Calculated properties

Crystal, Symmetry, System, Theory, Remark, Result, expt.
Ba₄Zn₅As₄O₃, "Pmna, #53", (310) slab, r2SCAN meta-GGA, "on (310), next to Ba and O", "activation barrier E_a for dissociative adsorption of H₂(g) calculated with the r2SCAN functional 0.01 eV; r2SCAN activation energy for dissociation of adsorbed H₂ 0.12 eV; r2SCAN TS energy for H₂ dissociation relative to the gas-phase molecule and clean surface 0.01 eV; E_FS(H₂ dissociation, adjacent fragments, r²SCAN) -0.83 eV", -
Li₅Ag₄CuSc₆In₄O₂₀, "C2/m, #12", -, r2SCAN meta-GGA, -, calculated density 5.39 g/cm³; energy relative to the most stable decomposition products 68 meV atom⁻¹; energy of cohesion 5.17 eV per atom, -
K2Sc6Te9, P-31m, -, r2SCAN+rVV10, -, bulk modulus K 34 GPa, -
ZnTe, F-43m, -, r2SCAN meta-GGA, -, calculated band gap 1.78 eV, band gap = 2.26 eV (298 K)
Na₁₅AuMo₈O₃₂, "C2/m, #12", -, r2SCAN meta-GGA, -, bulk modulus K 57 GPa, -
PtBiSb, "P3m1, #156", -, r2SCAN+D4, -, atomic volume 25.4 Å³ per atom, -
ZrPt₆Sn, "Fm3̄m, #225", "(111) slab, slab: large", "BEEF-vdW, on RPBE's structures", -, BEEF-vdW oxygen adsorption energy E_ads -0.26 eV, -
Zr₆In₄C₃H₂, "P3m1, #156", -, r2SCAN meta-GGA, -, calculated density 6.79 g/cm³; energy of cohesion 5.47 eV per atom; density of states at the Fermi level 0.39 per eV per atom, -
MnScHf₃N₅, "R3m, #160", -, r2SCAN meta-GGA, the magnetic order is undecided, net spin moment 0.00 μ_B/atom, -
LiCaSb, "Pnma, #62", -, r2SCAN+rVV10, -, calculated density 3.85 g/cm³; energy relative to the most stable decomposition products -90 meV atom⁻¹; energy of cohesion 3.32 eV per atom, -
FeGaO₃, "C2/m, #12", -, r2SCAN+U, -, bulk modulus K 172 GPa, "FeGaO3 (R3c): bulk modulus = 223 GPa (powder, synchrotron X-ray diffraction in a diamond anvil cell)"
TaMoBC, "Cmcm, #63", (010) slab, r2SCAN meta-GGA, -, ΔE_ads of undissociated CH₄ at the r²SCAN level -0.14 eV, -